Calculated properties

- orthorhombic SnGe2O6 (C222, No. 21): PET-OMAD-S (machine-learned potential) mean atomic volume 18.3 Å³ per atom
- HfPtSe2Te2 (P2/m), at 1.5 GPa: PBEsol mean atomic volume 23.3 Å³ per atom
- tetragonal HgCdSe2 (P-4m2, No. 115), -4.5% biaxial strain parallel to (001): PBE mean atomic volume 29.4 Å³ per atom
- HfTa4C5 (Immm), -0.5% uniaxial strain along [001]: MACE-MPA-0 (machine-learned potential) mean atomic volume 11.4 Å³ per atom
- trigonal SnSi5C4Ge2 (P3m1, No. 156): PBE mean atomic volume 14.7 Å³ per atom
- β-Ga2O3 (C2/m): LDA mean atomic volume 10.6 Å³ per atom; vs measured: volume 10.44 Å³/atom (273 K, diffraction)
- rock-salt AgBr (Fm-3m), at 1.5 GPa: PET-OMat-S (machine-learned potential) mean atomic volume 24.0 Å³ per atom; vs measured: AgBr (Fm-3m) at ambient pressure: volume 24.04 Å³/atom (diffraction)
- α-magnesium bismuthide (P-3m1, No. 164): PBEsol mean atomic volume 27.5 Å³ per atom
- monoclinic Zn3Cd3S5Se (Cm, No. 8): PET-OMAD-S (machine-learned potential) mean atomic volume 22.4 Å³ per atom
- orthorhombic Ti3TaSi4 (Pmmm, No. 47), uniaxially strained by -1.6% along [100]: PBEsol mean atomic volume 14.4 Å³ per atom
- hexagonal Ni5Sc (P6/mmm, No. 191), uniaxially strained by -2.4% along [0001]: PET-OMat-S (machine-learned potential) mean atomic volume 12.6 Å³ per atom; vs measured: unstrained Ni5Sc (P6/mmm): volume 12.34 Å³/atom (diffraction)
- monoclinic PtHf3Si4 (Pm, No. 6): MACE-MPA-0 (machine-learned potential) mean atomic volume 16.8 Å³ per atom
- orthorhombic Co2CaSrO5 (Pmmm, No. 47): MACE-MPA-0 (machine-learned potential) mean atomic volume 12.5 Å³ per atom
- tetragonal ditantalum nitride (I41/amd, No. 141): PET-MAD-S 1.6 (machine-learned potential) mean atomic volume 13.4 Å³ per atom
- TiMoAl6 (P4/mmm), -1% uniaxial strain along [001]: EAM (force field) (remark: doubtful: it relaxed to a cell whose proportions differ from the given one's by over 8%) mean atomic volume 17.0 Å³ per atom
- B2 AgMg (Pm-3m, No. 221), at a pressure of 16 GPa: PET-OMat-S (machine-learned potential) mean atomic volume 15.6 Å³ per atom; vs measured: AgMg (Pm-3m) at ambient pressure: volume 18.16 Å³/atom (diffraction)
- tetragonal RuVBa4O8 (P4/mmm, No. 123): PBE+U mean atomic volume 15.5 Å³ per atom
- WMoS2Se2 (P-6m2), -3% biaxial strain in the (0001) plane: PBE+D3(BJ) mean atomic volume 17.6 Å³ per atom
- MgAg5Cd4 (P4/mmm), -2% biaxial strain in the (110) plane: PBEsol mean atomic volume 17.6 Å³ per atom
- hexagonal SnPbNa2 (P63/mmc, No. 194): r2SCAN mean atomic volume 30.8 Å³ per atom
- Cd2AsF (R3m), at 2 GPa: PBE mean atomic volume 19.6 Å³ per atom
- monoclinic Sb2GaP2As (Cm, No. 8): AM05 mean atomic volume 28.1 Å³ per atom
- monoclinic indium monoselenide (C2/m, No. 12): LDA mean atomic volume 24.9 Å³ per atom
- orthorhombic Nb5ZrN6 (Cmmm, No. 65), at a pressure of 9 GPa: PET-MAD-S 1.6 (machine-learned potential) mean atomic volume 10.7 Å³ per atom